Computed values

- TaCu$_{6}$Al [P4/mmm, No. 123]: PBEsol cell volume per atom 12.6 A^3/atom
- B$_{5}$N$_{2}$P$_{2}$As [I$\bar{4}$m2, No. 119]: r2SCAN+rVV10 cell volume per atom 9.6 A^3/atom
- SrHfO$_{3}$ [Cmcm, No. 63], (010) plane strained biaxially by +3%: MACE-MPA-0 (machine-learned potential) cell volume per atom 14.5 A^3/atom
- CdIn$_{2}$S$_{4}$ [P$\bar{4}$2m, No. 111]: LDA cell volume per atom 24.0 A^3/atom; vs measured: CdIn2S4 (Fd-3m): volume = 22.48 Å³/atom (diffraction)
- RhPt$_{2}$Zn [Cmmm, No. 65]: HSE06 cell volume per atom 14.3 A^3/atom
- 2H-Si$_{0.5}$Ge$_{0.5}$, at 1.5 GPa: Tersoff (force field) cell volume per atom 20.9 A^3/atom
- GaAl$_{2}$P$_{2}$N [Imm2, No. 44]: PET-OMat-S (machine-learned potential) cell volume per atom 17.1 A^3/atom
- BaVF6 [R-3m]: HSE06 cell volume per atom 14.3 A^3/atom
- FePt2Hg [P4/mmm]: PBEsol cell volume per atom 15.3 A^3/atom
- La2YSc [Pmmm]: r2SCAN cell volume per atom 32.9 A^3/atom
- BAl3N2As2 [Cm]: MACE-MPA-0 (machine-learned potential) cell volume per atom 14.4 A^3/atom
- BN [P$\bar{6}$m2, No. 187], +1% axial strain in the [0001] direction: GFN1-xTB (tight binding) cell volume per atom 9.4 A^3/atom; vs measured: unstrained BN (F-43m): volume = 5.91 Å³/atom (diffraction)
- Sc2InAlN4 [R3m]: vdW-DF3-opt2 cell volume per atom 11.0 A^3/atom
- ilmenite CdSnO$_{3}$ [R$\bar{3}$, No. 148]: PBEsol cell volume per atom 13.0 A^3/atom
- Ag2HgGeS4 [I-42m]: mBEEF cell volume per atom 23.4 A^3/atom
- RbSrCO$_{3}$F [P$\bar{6}$m2, No. 187], (10$\bar{1}$0) plane strained biaxially by -1%: MS0 cell volume per atom 16.7 A^3/atom; vs measured: unstrained RbSrCO3F (P-6m2): volume = 16.65 Å³/atom (293 K, diffraction)
- Ca$_{2}$Os$_{2}$SiGeC [Cm, No. 8]: HSE06 cell volume per atom 17.7 A^3/atom
- V$_{4}$ZnAlC$_{2}$ [P$\bar{6}$m2, No. 187]: PET-OMat-S (machine-learned potential) cell volume per atom 12.0 A^3/atom
- ordered Ba$_{0.25}$Sr$_{0.75}$NiSi [I4mm, No. 107], (100) plane strained biaxially by +2.25%: HSEsol cell volume per atom 24.5 A^3/atom
- ScBiO$_{3}$ [Cc, No. 9], (100) plane strained biaxially by -1.5%: PET-OMat-S (machine-learned potential) cell volume per atom 13.8 A^3/atom; vs measured: unstrained ScBiO3 (C2): volume = 13.73 Å³/atom (diffraction)
- K$_{3}$Sr$_{3}$P$_{2}$Sb [P$\bar{6}$2m, No. 189]: LDA cell volume per atom 30.4 A^3/atom
- Mo$_{4}$W$_{3}$Al [Pmmm, No. 47]: EAM (force field) cell volume per atom 16.0 A^3/atom
- CaAuAg [Imma]: PBEsol cell volume per atom 20.8 A^3/atom
- Hf$_{2}$Zr$_{2}$CN$_{3}$ [Cmmm, No. 65]: PBEsol cell volume per atom 11.8 A^3/atom
- Na$_{2}$H$_{2}$S [C2/c, No. 15]: LDA cell volume per atom 13.6 A^3/atom
- MnCo$_{5}$As [P4/mmm, No. 123]: MACE-MPA-0 (machine-learned potential) cell volume per atom 12.0 A^3/atom
- Ti2CuAl9 [P-3m1]: EAM (force field) cell volume per atom 16.5 A^3/atom
- Na2HgSiS4 [I-42m]: MS2 cell volume per atom 24.1 A^3/atom
- Ca2AuN [R3m]: mBEEF cell volume per atom 20.9 A^3/atom; vs measured: Ca2AuN (Cmcm): volume = 19.89 Å³/atom (diffraction)
- Zn$_{3}$Al$_{5}$ [Cmmm, No. 65]: TM cell volume per atom 15.2 A^3/atom
- CdSiPBi [I2$_{1}$2$_{1}$2$_{1}$, No. 24], +2.4% axial strain in the [010] direction: HSE06 cell volume per atom 26.8 A^3/atom
- BaMgIn2 [Fm-3m]: TPSS cell volume per atom 29.4 A^3/atom